rhombohedral Y₂Sc₂AlN₅ (R-3m, rhombohedral) by PBEsol => lattice constant a 3.233 Å, lattice constant c 39.23 Å
SnSiGe2 (Pm), In substituting for Si (site 1 of 3), 1 in 6 by PBE => lattice constant a 7.270 Å, lattice constant b 4.200 Å, lattice constant c 10.33 Å, mean distance from the doped site to its 4 nearest neighbours 2.623 Å, change in volume per atom 2.476 %
orthorhombic HfTi₃CN (Amm2, orthorhombic) by PBEsol => lattice constant a 3.117 Å, lattice constant b 6.983 Å, lattice constant c 7.283 Å
B33 ZrNi (Cmcm, orthorhombic) by r2SCAN => lattice constant a 3.270 Å, lattice constant b 10.00 Å, lattice constant c 4.044 Å, density 7.528 g/cm³, mean distance to the nearest neighbour 2.638 Å, shortest distance between two atoms 2.618 Å; vs lab value: a = 3.268, b = 9.937, c = 4.101 Å (diffraction, on the paper's own axes)
cubic ReTe₂ (Pa-3, cubic), Bi_Te defect, Bi doping level: 6.25% by PBEsol => lattice constant a 6.493 Å, mean distance from the doped site to its 4 nearest neighbours 2.826 Å, change in volume per atom 0.692 %
InGaN2 (R-3m), Ge substituting for In, 1 in 7 by PBE => lattice constant a 3.186 Å, lattice constant c 15.58 Å, mean distance from the doped site to its 6 nearest neighbours 2.111 Å, change in volume per atom 0.405 %
SnSi5Ge6 (Pmm2), Al substituting for Si (site 2 of 3), 1 in 10 by PBEsol => lattice constant a 3.996 Å, lattice constant b 11.97 Å, lattice constant c 5.684 Å, mean distance from the doped site to its 4 nearest neighbours 2.459 Å, change in volume per atom 0.898 %
InGa3Te4 (P3m1), Cl substituting for Te (site 4 of 4), under +2% of biaxial strain in the (0001) plane, 6.25% Cl by PBE+D3(BJ) => lattice constant a 4.216 Å, lattice constant c 16.42 Å, mean distance from the doped site to its 3 nearest neighbours 2.666 Å, change in volume per atom -0.436 %
orthorhombic In₆AlAs₄Sb₃ (Imm2, orthorhombic), Si_As defect (site 2 of 4), Si doping level: 25% by LDA => lattice constant a 4.280 Å, lattice constant b 4.335 Å, lattice constant c 43.98 Å, mean distance from the doped site to its 4 nearest neighbours 2.620 Å, change in volume per atom -0.591 %
HfSi3O8 (C2/m), N substituting for O (site 1 of 3), 12.5% N by PBEsol => lattice constant a 8.622 Å, lattice constant b 5.771 Å, lattice constant c 4.362 Å, mean distance from the doped site to its 3 nearest neighbours 1.902 Å, change in volume per atom 1.298 %
orthorhombic TiSnS₄ (Imma, orthorhombic), Bi_Sn defect, site fraction 1/6 by PBE => lattice constant a 6.910 Å, lattice constant b 7.599 Å, lattice constant c 10.47 Å, mean distance from the doped site to its 6 nearest neighbours 2.780 Å, change in volume per atom 2.048 %
trigonal Ge₃Si₃C₂ (P3m1, trigonal), Sb_Ge defect (next to 1 Ge and 3 Si), site fraction 1/12 by r2SCAN => lattice constant a 3.572 Å, lattice constant c 11.92 Å, mean distance from the doped site to its 4 nearest neighbours 2.492 Å, change in volume per atom 2.236 %
ZrSnS4, sheet by PBE => lattice constant a 3.675 Å, lattice constant b 6.467 Å, height between the outermost atoms 2.929 Å
B20 CoSi (P2₁3, cubic), Mn_Co defect, site fraction 1/16 by PBE => lattice constant a 4.438 Å, mean distance from the doped site to its 13 nearest neighbours 2.545 Å, change in volume per atom 0.536 %
monoclinic CsHSO₄ (P2₁/c, monoclinic) by PBEsol => lattice constant a 8.174 Å, lattice constant b 5.785 Å, lattice constant c 11.02 Å, density 3.375 g/cm³, mean distance to the nearest neighbour 1.570 Å, β of the conventional cell 119.7 °; vs lab value: a = 7.781, b = 8.147, c = 7.722 Å (single crystal, single-crystal X-ray diffraction, on the paper's own axes), density 3.352 g/cm³ (289 K)
hexagonal Li₂AuP (P6₃/mmc, hexagonal) by PBE => lattice constant a 4.294 Å, lattice constant c 7.790 Å
tetragonal MgAg₃ (I4/mmm, tetragonal) by PBEsol => lattice constant a 4.068 Å, lattice constant c 8.195 Å, density 8.521 g/cm³, mean distance to the nearest neighbour 2.876 Å, shortest distance between two atoms 2.876 Å
ScAl3 (P4/mmm), Ge substituting for Al (site 1 of 2), under -1.5% of biaxial strain in the (001) plane, 16.7% Ge by PBE => lattice constant a 4.044 Å, lattice constant c 4.207 Å, mean distance from the doped site to its 12 nearest neighbours 2.898 Å, change in volume per atom 1.811 %
trigonal V₃CN₂ (P-3m1, trigonal) by PBE => lattice constant a 2.916 Å, lattice constant c 7.202 Å, density 6.039 g/cm³, mean distance to the nearest neighbour 2.053 Å, shortest distance between two atoms 2.043 Å
trigonal Ga₅AlN₆ (P3m1, trigonal), Si_Ga defect (site 2 of 5), Si doping level: 20% by PBEsol => lattice constant a 3.167 Å, lattice constant c 15.35 Å, mean distance from the doped site to its 4 nearest neighbours 1.863 Å, change in volume per atom -1.027 %
cubic SrTiO₃, La_Sr defect, La doping level: 14.3% by PBEsol => lattice constant a 3.898 Å, mean distance from the doped site to its 12 nearest neighbours 2.709 Å, change in volume per atom 0.176 %
BaCaGa4O8 (Imm2) by PBEsol => lattice constant a 8.194 Å, lattice constant b 9.158 Å, lattice constant c 5.161 Å; vs lab value: a = 8.254, b = 9.208, c = 5.161 Å (293 K, diffraction, on the paper's own axes)
orthorhombic Mg₃FeF₈ (Cmmm, orthorhombic) by PBEsol => lattice constant a 6.557 Å, lattice constant b 6.578 Å, lattice constant c 6.218 Å
cubic TaMoCo₄ (F-43m, cubic), Ru_Co defect, site fraction 1/16 by PBEsol => lattice constant a 6.616 Å, mean distance from the doped site to its 6 nearest neighbours 2.387 Å, change in volume per atom 1.638 %